Simulation summary

[DFT-PBEsol] InGa2AlSb4 [Pmm2], at 2 GPa (remark: without LO-TO splitting): maximum zone-center phonon frequency (no LO-TO splitting) = 332 cm-1
[non-SCC DFTB (tight binding)] α-quartz silica [P3121, No. 152] (remark: without LO-TO splitting): maximum zone-center phonon frequency (no LO-TO splitting) = 1178 cm-1 [experimental value: highest zone-centre phonon = 1157 cm⁻¹ (1.5 K, infrared reflectivity fit)]
[LAK] WTe2, sheet (remark: without LO-TO splitting): maximum zone-center phonon frequency (no LO-TO splitting) = 245 cm-1
[DFT-r2SCAN] IrLaSi3 [I4mm, No. 107], under biaxial strain of -1.5% in the (110) plane (remark: without LO-TO splitting): maximum zone-center phonon frequency (no LO-TO splitting) = 395 cm-1
[SevenNet-0 (machine-learned potential)] NiPtGe3 [P3m1, No. 156] (remark: without LO-TO splitting): maximum zone-center phonon frequency (no LO-TO splitting) = 178 cm-1
[DFT-r2SCAN] AgBa2Sb [Fm-3m, No. 225], +3.38% shear, axes [110] and [001] (remark: without LO-TO splitting): maximum zone-center phonon frequency (no LO-TO splitting) = 98 cm-1
[DFT-PBEsol] ordered Cd0.5Hg0.5S [P-4m2, No. 115] (remark: without LO-TO splitting): maximum zone-center phonon frequency (no LO-TO splitting) = 278 cm-1
[DFT-r2SCAN] HfZrO4 [I-4m2], +1.5% shear strain between [110] and [001] (remark: without LO-TO splitting): maximum zone-center phonon frequency (no LO-TO splitting) = 637 cm-1